{"formula": "Ti2NbHfN4", "sg": "Cmmm", "xc": "TM", "ΔE_f [eV/atom]": -1.66}
{"formula": "delafossite AlAgO2", "sg": "R-3m", "case": "-0.5% (0001) biaxial strain", "xc": "PBEsol", "atomic volume [Å³/atom]": 10.8, "expt.": "unstrained AlAgO2 (P63/mmc): volume 11.09 Å³/atom (diffraction)"}
{"formula": "Nb3IrPt2", "sg": "P4/mmm", "xc": "PBEsol", "ΔE_f [eV/atom]": -0.64}
{"formula": "BeMgCsCl5", "sg": "P1", "xc": "HSE06+BSE", "binding energy of the lowest Q = 0 exciton [eV]": 1.208, "first bright exciton energy E_X [eV]": 5.440, "RI at 589 nm (incl. excitons)": 1.707}
{"formula": "TaWSi2", "sg": "P-6m2", "xc": "BEEF-vdW", "ΔE_f [eV/atom]": -0.15}
{"formula": "Pd10TaZr", "sg": "C2/m", "xc": "r²SCAN", "atomic volume [Å³/atom]": 15.4}
{"formula": "NbScO4", "sg": "F-43m", "case": "fixed AlNbO4 cell", "xc": "PBEsol", "remark": "without LO-TO splitting", "highest Γ-point phonon frequency [1/cm]": 1213}
{"formula": "Sc2SSe2", "sg": "C2/m", "xc": "PET-MAD-S 1.6 (machine-learned potential)", "remark": "without LO-TO splitting", "highest Γ-point phonon frequency [1/cm]": 324}
{"formula": "TaRuAgCu", "sg": "Pmmm", "xc": "MACE-MPA-0 (machine-learned potential)", "remark": "without LO-TO splitting", "highest Γ-point phonon frequency [1/cm]": 199}
{"formula": "CoLa2Ge", "sg": "R3m", "case": "fixed La2CoSi cell", "xc": "AM05", "density of states within about 0.2 eV of the Fermi energy [states/eV per atom]": 1.087, "mean magnitude of the group velocity on the Fermi surface [10⁵ m/s]": 2.244}
{"formula": "GaV", "sg": "Cmcm", "xc": "HSE06", "lowest q = 0 optical phonon frequency ν_opt (minus sign if imaginary) [1/cm]": -95.73}
{"formula": "cubic BaFeO3", "sg": "Pm-3m", "case": "+1.2% biaxial strain in the (111) plane", "xc": "LAK", "atomic volume [Å³/atom]": 12.9, "expt.": "unstrained BaFeO3 (R3m): volume 13.08 Å³/atom (293 K, diffraction)"}